Simulation summary

r²SCAN predicts that La2AuZn3 in Pmm2 has a V/N of 23.1 Å³ per atom.

r²SCAN gives Ga4 Ge4 La3 in P2/m a V/N of 23.5 Å³ per atom.

r2SCAN+rVV10 gives K4Ho3BiTe8 in R-3m a V/N of 35.0 Å³ per atom.

r2SCAN+rVV10 predicts that Ga3Te3I in Pnma has a V/N of 32.1 Å³ per atom. Measurements on Ga3Te3I (Pnma) find a volume of 31.95 Å³/atom (diffraction).

r2SCAN+rVV10 predicts that C6H18Cl2N18O4Zn in P3 has a V/N of 9.2 Å³ per atom. In experiments on it, the volume is 9.71 Å³/atom (296 K, diffraction).

r2SCAN+rVV10 gives NaSc2I6 in P-31c a V/N of 36.6 Å³ per atom.

r²SCAN gives Al1 Cs2 O12 Te3 in R-3m a V/N of 14.2 Å³ per atom.

r²SCAN gives Na4In3GaS8 in R-3m a V/N of 20.4 Å³ per atom.

r²SCAN predicts that Ag2 F4 Pd1 in I4/mmm has a V/N of 15.0 Å³ per atom.

r²SCAN predicts that LaPd2In2 in I4/mmm has a V/N of 22.8 Å³ per atom.

r2SCAN+rVV10 gives Fr2 Ni1 Po2 in Immm a V/N of 40.2 Å³ per atom.

r²SCAN predicts that Pd8 S1 Si2 in C2/m has a V/N of 14.6 Å³ per atom.

r2SCAN+rVV10 predicts that As1 Te1 in C2 has a V/N of 32.0 Å³ per atom.

r²SCAN predicts that Mo1 Ru1 in Cmmm has a V/N of 14.6 Å³ per atom.

r²SCAN gives Al1 Y3 in P6_3/mmc a V/N of 27.6 Å³ per atom.

r2SCAN+rVV10 predicts that C18H16O6 in P-1 has a V/N of 9.1 Å³ per atom. In the lab, it shows a volume of 9.57 Å³/atom (223 K, diffraction).

r²SCAN predicts that Cd2 F8 Sr1 Zn1 in P-1 has a V/N of 13.4 Å³ per atom.

r²SCAN predicts that Hf1 Mn1 N3 Sr1 in P2_1/m has a V/N of 15.2 Å³ per atom.

r²SCAN gives C1 Lu1 Na2 O7 P1 in P2_1/m a V/N of 13.5 Å³ per atom.

r²SCAN predicts that HfMnFeAl in F-43m has a V/N of 14.9 Å³ per atom.

r2SCAN+rVV10 gives Cs6HgS4 in P63mc a V/N of 37.5 Å³ per atom.

r²SCAN gives Hf1 Li2 Pd2 in I4/mmm a V/N of 16.2 Å³ per atom.

r²SCAN gives Ni6 Si1 Zn5 in Immm a V/N of 11.4 Å³ per atom.

r²SCAN gives ZrVGe in I4/mmm a V/N of 17.1 Å³ per atom.